Computed values

[PBE+D3(BJ)] monoclinic In3GaSe4 (Pm), 2D form, 2-layer (remark: doubtful): hole mass (harmonic mean over directions) = 2.418 m_e
[DFT-PBE] monoclinic Sn2Si3Ge5 (Cm), Sn-site Sb (site 2 of 2), 1/6 substitution: lattice constant a = 7.169 Å, lattice constant b = 4.136 Å, lattice constant c = 17.15 Å, mean distance from the doped site to its 4 nearest neighbours = 2.717 Å, change in volume per atom = 0.504 %
[DFT-PBEsol] orthorhombic Pt3Li3ZnSn (Pmm2): volume = 15.0 Å³/atom
[SevenNet-l3i5 (machine-learned potential)] Ni3Sn (P63/mmc): volume = 12.9 Å³/atom; vs measured: volume 12.89 Å³/atom (diffraction)